DFT results

At the r²SCAN level, LaTiO2N in Ima2 shows a mean atomic volume of 12.5 Å³ per atom.
At the HSE06 level, K12Pr10Se3S20 in P2 (remark: 4f levels left out) shows a calculated band gap E_g of 1.64 eV.
According to r²SCAN, LiCa2C12As in P-3m1 has a 300 K resistivity of 8-nm-wide square nanowires calculated with the r²SCAN functional of 14.3 uOhm cm.
At the r2SCANh level, InGa7N8 in Cm shows a calculated SOC-corrected band gap of 2.62 eV, a calculated density of 6.30 g/cm3 and an energy above the convex hull of competing phases of 30 meV/atom.
At the HSE06 with spin-orbit coupling where it matters, at 300 K level, GaSiTe in R-3m shows an electron density-of-states effective mass (HSE06) of 1.58 m0.
According to Boltzmann equation in r2SCAN, with Rb's mass set to 132.9, Rb2Hg2Cd4Te7 in P4_2nm (temperature: 300, mass of: Rb, mass: 132.9) has a relative coherence contribution to the lattice thermal conductivity at 300 K (BTE, r2SCAN, one element's mass changed) of 37.17 %, a 4-phonon to total scattering rate ratio τ_4ph⁻¹/τ_tot⁻¹ for heat-carrying modes with one element's mass rescaled (phonon BTE, r2SCAN, 300 K) of 22.7 %, a κ-weighted median phonon MFP at 300 K with mass substitution on one element (Boltzmann transport, r2SCAN meta-GGA) of 5.0 nm, a lattice thermal conductivity along the a axis at 300 K from the Boltzmann transport equation in r2SCAN with the atomic mass of one element changed of 0.22 W/(m K), a b-axis lattice thermal conductivity at 300 K (BTE, r2SCAN) with the atomic mass of one element changed of 0.22 W/(m K) and a κ_ph ∥ c (300 K, phonon BTE, DFT-r2SCAN, modified mass for one element) of 0.42 W/(m K).
According to GGA-PBEsol, ZrRhAs in F-43m has a formation enthalpy of -1.04 eV per atom.
At the r²SCAN level, Hf4N5 in I4/m shows a calculated band gap E_g of 0.00 eV.
At the rev-vdW-DF2 level, GeSe2 in R-3m shows a calculated density of 5.44 g/cm3, an energy above the convex hull of competing phases of 94 meV/atom and an electronic DOS g(E_F) of 0.48 per eV per atom. Experimentally, GeSe2 (amorphous) has a density of 4.22 g/cm³.
At the r2SCAN+rVV10 level, Hg2GaTe3I in Cm shows a mean atomic volume of 35.1 Å³ per atom.
At the r²SCAN level, ScHfZrN3 in I4mm shows a calculated band gap E_g of 0.00 eV.
According to r2SCAN+rVV10, KSbSeS in P1 has a total magnetic moment per atom of 0.00 Bohr magnetons per atom.
According to r2SCAN+DMFT at 600 K with no U on the anions, paramagnetic, at long wavelengths, YTiO3 in Cc (double counting: following, bands: r2scan, kelvin: 600, wavelength: 633) has a n(ω→0) from DMFT of 2.56.
According to r²SCAN, A15 Mo3Si has a formation enthalpy of -0.33 eV per atom. When Mo3Si (Pm-3n) is measured, the formation enthalpy is -27.82 kcal/mol, or -0.3016 eV/atom (298 K).
At the r²SCAN level, a (100)-oriented GaAl2P3 surface in Amm2 shows a surface energy per unit area of 0.80 J/m2.
According to r²SCAN, CuNbMoO6 in Cm (remark: without LO-TO splitting) has a highest optical phonon frequency at Γ of 877 cm-1.
At the phonons at Γ and the response to a field (r2SCAN+rVV10) level, SnS in P2_13 (temperature: 300, bands: hse06, carriers: holes, doping: 19) shows a static permittivity entered in the AMSET transport calculation of 20.0 and an effective polar optical phonon energy of 31 meV.
According to r²SCAN, Cu2Hg3Ga2S2Cl6 in P-1 (gap: own, wavelength: 1064, thickness: 500) has a calculated blueshift of the optical absorption onset from the electronic band gap of 0.01 eV, a calculated Kane parameter E_p for the transition across the lowest direct bandgap of 2.57 eV, a RI at 1064 nm of 2.20 and a birefringence Δn at 1064 nm of 0.730.
At the HSE06 level, KGa5SnAsP5 in P3m1 shows a mean atomic volume of 22.7 Å³ per atom.
According to r2SCAN+rVV10, CsB3Se5 in P2_12_12_1 has a calculated density of 3.93 g/cm3, an energy above the convex hull of competing phases of 32 meV/atom and a cohesive energy of 4.15 eV per atom.
At the r2SCAN+U+rVV10 level, NiAs2O6 in P-31m shows a maximum atomic magnetic moment μ_max of 1.75 Bohr magnetons, a saturation magnetisation μ_0M_s of 0.00 T and an energy change from FM to the most stable non-FM ordering of -7 meV per magnetic atom. In experiments on it, the ordered moment is 2.11 μB (for Ni, neutron powder diffraction).
At the HSE06 level, Na2SnS3 in C2/m shows a calculated minimum direct band gap of 2.77 eV.
According to r²SCAN, Hf3TaNi2 in Fd-3m has a calculated density of 13.34 g/cm3, an energy above the convex hull of competing phases of 89 meV/atom, a cohesive energy of 6.30 eV per atom and an electronic DOS g(E_F) of 0.94 per eV per atom.
At the r2SCAN+U level, Sr7Mn4O13 in P2_1/c shows a bulk elastic modulus of 91 GPa.
At the r²SCAN level, Y3Ni2BeB6 in Cmmm shows a formation enthalpy of -0.56 eV per atom.
At the r2SCAN+U level, CuPtF4 in P-1 shows a maximum atomic magnetic moment μ_max of 0.62 Bohr magnetons, a saturation magnetisation μ_0M_s of 0.11 T, a magnitude of the spin polarisation of the Fermi-level density of states of 82 % and an energy change from FM to the most stable non-FM ordering of 4 meV per magnetic atom.
At the r²SCAN level, Ta2WRe in Cmmm shows a calculated density of 18.50 g/cm3, an energy above the convex hull of competing phases of 150 meV/atom, a cohesive energy of 7.98 eV per atom and an electronic DOS g(E_F) of 0.39 per eV per atom.
According to r2SCAN+U+rVV10, Ni6CrO8 in P-4m2 has a total magnetic moment per atom of 0.00 Bohr magnetons per atom.
At the the Boltzmann equation for a metal (r2SCAN, scaled by Ziman's formula, with PBEsol's spin-orbit correction) level, Ca2LuCu2Si2S in R-3m (spin-orbit: if heavy) shows a ρ_ph(77 K) from Ziman's formula (r2SCAN, with any SOC correction) of 2.87 uOhm cm.
At the r²SCAN level, La2TiIr4Si3 in P-4m2 shows a mean atomic volume of 18.0 Å³ per atom.
At the HSE06 with spin-orbit coupling level, Tl2O in Fd-3m shows a ΔE_g (smallest vertical gap minus band gap, HSE06 with SOC) of 0.36 eV and a SOC-induced band gap narrowing (HSE06) of 0.09 eV.
At the r2SCAN+U level, Cr2TiV2O10 in P4_2nm shows a mean atomic volume of 9.9 Å³ per atom.